With r²SCAN+rVV10, we obtain for K<sub>2</sub>ZrTeS<sub>2</sub> (space group Cmcm, orthorhombic) a mean atomic volume of 31 Å^3/atom.
Calculations on Er<sub>5</sub>Ru<sub>2</sub>O<sub>12</sub> (space group C2/m, monoclinic) with DFT (r2SCAN) yield a mean atomic volume of 13 Å^3/atom.
With DFT (r2SCAN), we obtain for Ba<sub>3</sub>Pd<sub>4</sub>In<sub>4</sub> (space group Immm, orthorhombic) a mean atomic volume of 26 Å^3/atom.
With DFT (r2SCAN), we obtain for Zr<sub>5</sub>MoRu<sub>4</sub> (space group P4/mmm, tetragonal) a mean atomic volume of 18 Å^3/atom.
Calculations on CsCuZrSe<sub>3</sub> (space group Cmcm, orthorhombic) with r²SCAN+rVV10 yield a mean atomic volume of 26 Å^3/atom. Experimentally, CsCuZrSe3 (Cmcm) has a volume of 26.32 Å³/atom (153 K, diffraction).
With r²SCAN+rVV10, we obtain for BaAuSb (space group P-6m2, hexagonal) a mean atomic volume of 31 Å^3/atom. When BaAuSb (P63/mmc) is measured, the volume is 30.23 Å³/atom (diffraction).
Calculations on Ti<sub>2</sub>Fe<sub>2</sub>Ir<sub>2</sub>InGa (space group P-4m2, tetragonal) with DFT (r2SCAN) yield a mean atomic volume of 15 Å^3/atom.
Calculations on Y<sub>6</sub>Ni<sub>2</sub>Ru (space group Immm, orthorhombic) with DFT (r2SCAN) yield a mean atomic volume of 24 Å^3/atom.
With DFT (r2SCAN), we obtain for Ca<sub>2</sub>SnSbN (space group P4/mmm, tetragonal) a mean atomic volume of 22 Å^3/atom.
Calculations on Ca<sub>4</sub>AuInPb<sub>2</sub> (space group R-3m, rhombohedral) with DFT (r2SCAN) yield a mean atomic volume of 28 Å^3/atom.
Calculations on C<sub>7</sub>H<sub>10</sub>NO<sub>6</sub>P (space group P-1, triclinic) with r²SCAN+rVV10 yield a mean atomic volume of 9 Å^3/atom.
With DFT (r2SCAN), we obtain for Ti<sub>2</sub>ZnGa (space group P4/mmm, tetragonal) a mean atomic volume of 16 Å^3/atom.